{"compound": "Na2CdI4", "space_group": "I-42m", "method": "hybrid DFT (HSE06)", "remark": "doubtful: two programs disagree under PBEsol", "cell parameter along the c axis [Å]": 12.21}
{"compound": "MgHgO2", "space_group": "R-3m", "method": "vdW-DF-C09", "electron effective mass m* [m_e]": 0.42}
{"compound": "NbMoSi4", "space_group": "C2/m", "system": "under 6 GPa", "method": "optB88-vdW", "calculated VBM–CBM gap [eV]": 0.00}
{"compound": "Sc2Ga3AlN6", "space_group": "Cmmm", "method": "DFT (r2SCAN)", "E_form [eV atom⁻¹]": -0.95}
{"compound": "Mo2IrRh", "space_group": "P4/mmm", "system": "+0.8% equibiaxial strain in (001)", "method": "optB88-vdW", "calculated VBM–CBM gap [eV]": 0.00}
{"compound": "La2NbAsO8", "space_group": "I-4m2", "system": "-1% biaxial strain in the (100) plane", "method": "DFT (r2SCAN)", "mean atomic volume [Å³/atom]": 15.6}
{"compound": "Sn2Ge5C", "space_group": "Cmm2", "system": "+0.8% equibiaxial strain in (100)", "method": "GFN1-xTB (tight binding)", "remark": "without LO-TO splitting", "highest optical phonon frequency at Γ [1/cm]": 426}
{"compound": "Cu2InGaSe4", "space_group": "I-42m", "method": "DFT-LDA", "mean atomic volume [Å³/atom]": 22.1}
{"compound": "Pb3SSeTe", "space_group": "P3m1", "method": "DFT (r2SCAN)", "electron effective mass m* [m_e]": 0.39}
{"compound": "MgHfZnGa", "space_group": "Pmmm", "system": "+0.75% equibiaxial strain in (010)", "method": "DFT (PBEsol)", "lowest q = 0 optical phonon frequency ν_opt (minus sign if imaginary) [1/cm]": 118.6}
{"compound": "PbBi2SnO6", "space_group": "R3", "method": "DFT (PBEsol)", "electron effective mass m* [m_e]": 0.82}
{"compound": "KMg4P3", "space_group": "R-3m", "method": "PBEsol+D3", "lowest q = 0 optical phonon frequency ν_opt (minus sign if imaginary) [1/cm]": 96.86}
{"compound": "TlIrTe2", "space_group": "P-3m1", "method": "SevenNet-0 (machine-learned potential)", "remark": "without LO-TO splitting", "highest optical phonon frequency at Γ [1/cm]": 128}
{"compound": "Ca2Co3Ag", "space_group": "R-3m", "method": "DFT (r2SCAN)", "net spin moment [Bohr magnetons per atom]": 0.65}
{"compound": "TiNbCAs", "space_group": "P6_3mc", "method": "PET-MAD-S 1.6 (machine-learned potential)", "E_form [eV atom⁻¹]": -0.94}
{"compound": "HfPd6Cd", "space_group": "P4/mmm", "method": "HISS", "mean atomic volume [Å³/atom]": 15.9}
{"compound": "Ta3Au", "space_group": "P4/mmm", "method": "WC", "basal-plane resistivity scaling figure of merit (ρ0λ) [10⁻¹⁶ Ω m²]": 9.675, "(ρλ)_c [10⁻¹⁶ Ω m²]": 9.056}
{"compound": "SnTiO3", "space_group": "R-3m", "system": "same cell size and shape as ZnTiO3", "method": "hybrid DFT (HSE06)", "remark": "doubtful: a control may not isolate what it is meant to, or may not be quite as described", "calculated VBM–CBM gap [eV]": 1.10, "observed": "unstrained SnTiO3 (R-3): band gap = 1.82 eV (powder, diffuse reflectance)"}
{"compound": "In2GaBSb4", "space_group": "Pmm2", "method": "WC", "calculated VBM–CBM gap [eV]": 0.00}
{"compound": "LiY2Ag", "space_group": "P4/mmm", "method": "r²SCAN+SOC", "E_form [eV atom⁻¹]": -0.13}
{"compound": "AlPS4", "space_group": "I-4", "system": "-3% equibiaxial strain in (001)", "method": "PET-OMAD-S (machine-learned potential)", "mean atomic volume [Å³/atom]": 21.5, "observed": "unstrained AlPS4 (P222): volume = 23.99 Å³/atom (diffraction)"}
{"compound": "Cs2Rb2OI2", "space_group": "I4/mmm", "method": "DFT (PBEsol)", "remark": "doubtful", "harmonic mean of the directional hole effective masses [m_e]": 1.394}
{"compound": "D019 MoRh3", "method": "SevenNet-0 (machine-learned potential)", "lowest q = 0 optical phonon frequency ν_opt (minus sign if imaginary) [1/cm]": 81.18}
{"compound": "Ga4Al4TeSe7", "space_group": "P3m1", "method": "rVV10", "lowest q = 0 optical phonon frequency ν_opt (minus sign if imaginary) [1/cm]": 13.09}
{"compound": "Ba2Ag2Bi2SeS5", "space_group": "Pm", "method": "DFT (r2SCAN)", "remark": "doubtful", "harmonic mean of the directional hole effective masses [m_e]": 1.333}
{"compound": "delafossite AgAlO2", "space_group": "R-3m", "system": "-2.25% uniaxial strain along [1-100], other dimensions held", "method": "PET-OMAD-S (machine-learned potential)", "strain energy Es [meV per atom]": 5.499, "tension-positive uniaxial stress [GPa]": -7.244}
{"compound": "Ba2Ga2TaNbO10", "space_group": "P-1", "system": "+1.2% biaxial strain in the (001) plane", "method": "hybrid DFT (HSE06)", "calculated VBM–CBM gap [eV]": 4.65}
{"compound": "SbSBr", "space_group": "C2/m", "system": "under 8 GPa", "method": "HSE06+D3", "a [Å]": 11.04, "b [Å]": 3.779, "cell parameter along the c axis [Å]": 7.797, "density [g cm⁻³]": 5.843, "mean NN distance [Å]": 2.621, "smallest first-neighbour distance of sulfur [Å]": 2.469, "observed": "SbSBr (Pnma) at ambient pressure: density = 4.94 g/cm³ (298 K, X-ray)"}
{"compound": "HRhS2", "space_group": "Pmn21", "system": "-2% biaxial strain in the (010) plane", "method": "BEEF-vdW", "lowest q = 0 optical phonon frequency ν_opt (minus sign if imaginary) [1/cm]": 84.08}
{"compound": "SnSi3", "space_group": "P3m1", "method": "PET-OMAD-S (machine-learned potential)", "mean atomic volume [Å³/atom]": 23.3}
{"compound": "InGa2AlP4", "space_group": "P-42m", "system": "+1% biaxial strain in the (001) plane, other dimensions held", "method": "MS2", "calculated minimum direct band gap [eV]": 1.755}
{"compound": "Sc3GaN4", "space_group": "C2/m", "method": "hybrid DFT (HSE06)", "calculated minimum direct band gap [eV]": 2.378}